BaAl2O4 in P6322, +1.2% biaxial strain in the (0001) plane by HSE06 -> calculated bandgap 5.49 eV; vs expt.: BaAl2O4 (P63): optical gap = 6.5 eV (roughly, at 10 K, by ultraviolet excitation spectroscopy, on a powder)
Ru6W in C2/m, lattice parameters set to WMo6 values by r2SCAN -> calculated bandgap 0.00 eV
SnO in Pca21, -1.5% uniaxial strain along [100] by SCAN+rVV10 -> calculated bandgap 1.81 eV; vs expt.: unstrained SnO (P4/nmm): band gap = 0.7 eV (indirect, optical absorption)
Fe13Ge3 in Pm-3m, +3% [111] uniaxial strain, lateral dimensions fixed by HSE06 -> calculated bandgap 0.00 eV